{"formula": "Ta₂O₅", "sg": "Cmmm", "case": "biaxial ε_∥ = -2.4%, (001) plane", "xc": "LDA", "theoretical smallest direct gap [eV]": 2.616, "measured": "unstrained Ta2O5 (Amm2): band gap = 4.0 eV (powder, diffuse reflectance)"}
{"formula": "SnGe₇Si₄", "sg": "Cm", "case": "biaxial ε_∥ = -1.5%, (010) plane", "xc": "PET-OMat-S (machine-learned potential)", "volume [Å³/atom]": 23}